Cs2LiRhF6 in P-3m1, trigonal; optB88-vdW; second-order elastic constant C33: 77.71 GPa; second-order elastic constant C44: 9.08 GPa; ν_VRH: 0.316; longitudinal acoustic velocity (polycrystalline average): 3.339 km s⁻¹; transverse elastic wave velocity in the polycrystal: 1.734 km s⁻¹; Debye temperature from elastic constants: 224.7 K
CaRhNiSi2 in I-4m2; HISS; calculated energy gap: 0.00 eV
HfNiCuIn in F-43m, cubic; HSEsol; electronic DOS in a window of about ±0.2 eV centered on the Fermi energy: 0.279 states/eV per atom; Fermi-surface average of vF: 5.869 10⁵ m/s
Pb7Se6Te in R3m; HSE; ΔEf: -0.42 eV atom⁻¹
CdVO3 in Cmcm; PBEsol+SOC; net magnetic moment μ: 0.20 μB/atom; vs experimental value: CdVO3 (Pnma): net moment = 0.2 μB/atom (roughly, at 2 K, by SQUID magnetometry, on a polycrystal)
Cs2LaBiS4 in P2/m, monoclinic; SG4; hole effective mass (harmonic mean over directions): 0.604 mₑ
LaAuS2O in P21; HSE; calculated energy gap: 2.15 eV
CuCdVO4 in Cmcm, orthorhombic; r²SCAN; ΔEf: -1.79 eV atom⁻¹
In3AlP2As2 in Cmm2, orthorhombic; GGA-PBEsol; atomic volume: 25.3 Å³/atom
In5C3N in P63mc, hexagonal; GGA-PBEsol; bulk modulus: 111 GPa
KZn4P2As in P4/mmm, on the lattice of RbZn4P2As; PBEsol+SOC; frequency of the lowest Γ-point optical mode (negative values denote imaginary frequencies): -45.41 1/cm
MnSiO3 (manganese metasilicate) in Pmma, orthorhombic, lattice fixed to that of CuSiO3; B1WC; calculated energy gap: 2.30 eV